First-principles data

Crystal, Space group, Case, Theory, Remark, Result, measured
alpha-Li₂O, -, -, derived from G0W0 from HSE06, -, one-shot GW bandgap correction ΔEg on top of HSE06 1.99 eV, -
Ba₃CrN₃, "P6₃/m, #176", -, DFT-r2SCAN, -, crystal density 5.12 g/cm^3; energy relative to competing phases -44 meV/atom; cohesion energy 4.36 eV per atom, -
Ti2FeAu2, I4/mmm, -, DFT-r2SCAN, -, volume 16 Å³ per atom, -
Cl₃RbSr, "Cmcm, #63", -, r2SCAN+rVV10, -, net spin moment 0.0 Bohr magnetons per atom, -
CaNiGe3, I4mm, -, DFT-r2SCAN, -, volume 18 Å³ per atom, -
Tl3MnO4, P63, -, r2SCAN+U, -, volume 21 Å³ per atom, -
BaLuCuSe3, Cmcm, "gap: HSE06, wavelength: 589, thickness: 500", "r2SCAN with independent particles and HSE06's gap, where absorption reaches 1 per μm", "by direct transitions alone, 0.79 eV above the indirect gap", E(α = 1 μm⁻¹) 2.57 eV, -
La₂MnO₆Y, "P2₁/c, #14", -, r2SCAN+rVV10, -, formation enthalpy -3.4 eV per atom, -
LiMg6CrO8, P4/mmm, -, a test of r2SCAN+U's magnetic order (no splitting calculated), -, mean AM spin splitting at the HSE06 level 0.000 eV, -
Au₂CsRb, "P4/mmm, #123", -, DFT-PBE, -, formation enthalpy -0.3 eV per atom, -
YbCuBi, P63mc, -, DFT-HSE06, -, calculated bandgap 0.0 eV, -
CaN₆, "Fd3̄m, #227", -, DFT-r2SCAN, -, formation enthalpy -0.1 eV per atom, CaN6 (Fddd): formation enthalpy = 46.15 kJ/mol (thermochemical measurement)